The (110) surface of Sr2Ni3 in Cmce (4.5 Å film) was studied in rev-vdW-DF2 (remark: doubtful: it includes the strain energy of another functional's geometry), where its surface energy equals 0.8 J/m².
Ir₃Cu in P4/mmm was studied in DFT-HSE06, where its density of states within about 0.4 eV of the Fermi level equals 0.586 states/eV per atom.
Within DFT (LDA), the (100) surface of Cu2SiSe3 in Cmc21 (17.2 Å film) (remark: doubtful: it includes the strain energy of another functional's geometry) is found to have a surface energy of 0.4 J/m².
Within DFT-PBEsol, a (100) surface slab of Lu₂Ni₂In (thickness ≈ 7 Å) is found to have a density of states within about 0.2 eV of the Fermi level of 0.745 states/eV per atom.
Within TM, the (001) facet of InGaAl₂O₆ in C2/c (t_film = 7.8 Å) (remark: doubtful: it includes the strain energy of another functional's geometry) is found to have a surface energy of 1.5 J/m².
The (100) facet of CaRu₂C₂ in I4/mmm (t_film = 7.5 Å) was studied in DFT-PBEsol, where its surface energy equals 1.7 J/m².
When NaAlAsO4F (C2/c) is measured, the volume is 10.93 Å³/atom (diffraction). NaAlAsO₄F in C2/c was studied in DFT-r2SCAN, where its volume equals 11 Å³ per atom.
Within DFT-r2SCAN, the point defect Cu_Zn (site 3 of 4) in Cd₃Zn₄O₇ in Cm (1 out of 12) is found to have a substitution energy of 2.4 eV.
A neutral In-on-Mg antisite (next to 1 Ga, 8 In and 3 Mg) in Mg4In5Ga in P-1 (30-atom cell) was studied in DFT-PBEsol, where its density of states within about 0.4 eV of the Fermi level equals 0.394 states/eV per atom.
Ir₄CoAl₅ in P4/mmm was studied in PET-OMat-S (machine-learned potential), where its volume equals 13 Å³ per atom.
The point defect V_Zn⁰ in BaCaZnIn in F-43m (32 atoms/cell) was studied in DFT-r2SCAN, where its mean outward shift of the defect site's first shell of neighbours equals 0.036 Å and its largest shift of a host atom equals 0.087 Å.
Within rev-vdW-DF2, the point defect Pd_Ru (8-fold site) in WRu₅Si₄ in P4/mmm (20% Pd doping) (remark: doubtful) is found to have a density of states within about 0.4 eV of the Fermi level of 0.391 states/eV per atom.
Within DFT-r2SCAN, the (110) facet of In₃Te in Pnma (t_film = 8.8 Å) (remark: doubtful: it includes the strain energy of another functional's geometry) is found to have a surface energy of 0.3 J/m².
Within HSE06+D3, a freestanding sheet of Sn₂SSe₃ in Pmn2₁ (layer number N = 1) is found to have a computed smallest direct gap of 1.747 eV.
Zr₃GeN₂ in P6₃/mmc was studied in DFT-r2SCAN, where its lattice constant a equals 3.235 Å and its lattice constant c equals 19.21 Å.
Within PET-OMAD-S (machine-learned potential), TaNb₂Si₂ in P4/mbm is found to have an energy of formation of -0.7 eV per atom.
The point defect Ni_Fe in Sc₃FeSi₃ in C2/m (1 out of 6) was studied in r²SCAN+rVV10, where its density of states within about 0.4 eV of the Fermi level equals 0.566 states/eV per atom.
Within HISS, a sheet of BSe in Fmm2 (1 layer) (remark: doubtful) is found to have a mean electron mass of 0.42 electron masses.
MgHfPt₂SbAs in Fdd2 was studied in DFT-PBEsol, where its energy of formation equals -0.8 eV per atom.
Within DFT-HSE06, the (10-10) surface of Hf2Zr3N4 in P-3m1 (5.6 Å film) is found to have a work function of 3.6 eV.
The (110) facet of DyAl in Pm-3m (t_film = 5.0 Å) was studied in DFT (LDA) (remark: doubtful: it includes the strain energy of another functional's geometry), where its surface energy equals 1.0 J/m².
Within CAM-B3LYP, the point defect Teᵢ⁰ in MgCd₃Se₂Te₂ in P3m1 (48 atoms/cell) is found to have a computed widest gap near the Fermi level of 3.611 eV and a computed gap between filled and empty levels of 3.611 eV.
Within SG4, the point defect V_La⁰ in SrLa₂P₂N₆ in P-1 (33-atom cell, μ_i = μ_i(pure element)) (remark: doubtful: it includes the strain energy of another functional's geometry) is found to have a defect formation energy of 6.6 eV.
Within DFT-PBEsol, MnFeSi in P-62m is found to have a lowest optical phonon at the zone centre (negative if imaginary) of 147.3 cm⁻¹.